Simulation summary

HfMnF$_6$ [Fm$\bar{3}$m] by AM05 → maximum local spin moment 4.620 μ_B
InTa$_3$ [Pm$\bar{3}$n] by DFT-LDA (remark: doubtful: it includes the strain energy of another functional's geometry) → total energy with respect to the P4/mmm structure 80.49 meV atom⁻¹
VNbS$_3$Te [P3m1] by AM05+SOC → DOS near E$_F$ (about ±0.2 eV) 0.653 states/eV per atom, maximum local spin moment 0.748 μ_B, largest orbital moment magnitude on any atom 0.009 μ_B
Ga$_2$InPtLa [F222] by HSE06 hybrid DFT → calculated E$_g$ 0.00 eV
Li7O2Cl3 [I4/mmm], at 3 GPa by rSCAN → cell volume per atom 11.7 Å^3/atom
FeTi$_5$ [P4/mmm] by PET-OMat-S (machine-learned potential) → lowest q = 0 optical phonon frequency ν$_{opt}$ (minus sign if imaginary) 91.38 cm⁻¹
LiICl$_2$ [R$\bar{3}$m] by HSE06 hybrid DFT → calculated minimum direct band gap 3.468 eV
BeCd3Te3S [Cm] by HSE06 hybrid DFT → calculated minimum direct band gap 1.845 eV
Ga$_2$CuLiSe$_4$ [I$\bar{4}$], +1.5% uniaxial strain along [110] by HISS → calculated E$_g$ 2.53 eV
HgCd$_3$Ti$_4$ [I4/mmm] by PBEsol+SOC → DOS near E$_F$ (about ±0.2 eV) 1.088 states/eV per atom, maximum local spin moment 0.646 μ_B, largest orbital moment magnitude on any atom 0.012 μ_B
CuNaS [F$\bar{4}$3m] by r2SCAN meta-GGA → harmonic mean of the directional hole effective masses 0.459 m_e
Al$_3$NiPd$_2$ [P4/mmm] by r²SCAN+rVV10 → cell volume per atom 13.3 Å^3/atom
rock-salt InP [Fm-3m], -2.25% uniaxial strain along [111] by r2SCAN meta-GGA → lowest q = 0 optical phonon frequency ν$_{opt}$ (minus sign if imaginary) 160.3 cm⁻¹
ZnMg$_3$STe$_3$ [R3m] by HSE06 hybrid DFT → formation enthalpy -1.01 eV atom⁻¹
LaAu2ZnGe [I-4m2] by DFT (PBEsol) → elastic stiffness constant C$_{33}$ 120.3 GPa, elastic stiffness constant C$_{44}$ 35.30 GPa, direction-averaged ω$_p$ 4.686 eV, bare in-plane plasma frequency ω$_p$,ab 5.096 eV, unscreened plasma frequency along c 3.733 eV, direction-averaged ρλ 14.72 10⁻¹⁶ Ω m²
Al$_3$Os$_2$Mn [Cmmm] by AM05 → magnetization M 0.00 μB per atom
PdCoAs [F$\bar{4}$3m], on the lattice of RuPdAs by r2SCAN meta-GGA (remark: doubtful: the cells may be in different spin or electronic states, so their differences needn't come from the stated change) → DOS near E$_F$ (about ±0.2 eV) 0.689 states/eV per atom, average band velocity magnitude at E$_F$ 5.285 10⁵ m/s
Ag$_2$CuMg$_3$ [P4/mmm] by vdW-DF → formation enthalpy -0.21 eV atom⁻¹
Sn$_2$Pb$_3$ZnTe$_6$ [C2/m] by HSE06 hybrid DFT (remark: doubtful) → harmonic mean of the directional hole effective masses 0.113 m_e
Al$_3$GaBAs$_5$ [R3m], -0.75% biaxial strain in the (0001) plane by PET-MAD-S 1.6 (machine-learned potential) → lowest q = 0 optical phonon frequency ν$_{opt}$ (minus sign if imaginary) 51.65 cm⁻¹
B$_2$NP [P$\bar{4}$m2], -3% biaxial strain in the (110) plane by DFT (PBEsol) → lowest q = 0 optical phonon frequency ν$_{opt}$ (minus sign if imaginary) 252.4 cm⁻¹
ZnBaOTe [P3m1] by HSE06 hybrid DFT → calculated E$_g$ 2.84 eV
SnMgTe$_2$ [R$\bar{3}$m], at 1.5 GPa by r2SCAN meta-GGA → DOS near E$_F$ (about ±0.2 eV) 0.019 states/eV per atom
β-gallium(II) sulfide [P6$_3$/mmc], +3% uniaxial strain along [11-20] by SevenNet-0+D3(BJ) (machine-learned potential) (remark: without LO-TO splitting) → highest Γ-point phonon frequency 326 cm⁻¹; vs measured: unstrained GaS (layered hexagonal, P63/mmc): highest zone-centre phonon = 359 cm⁻¹ (Raman spectroscopy)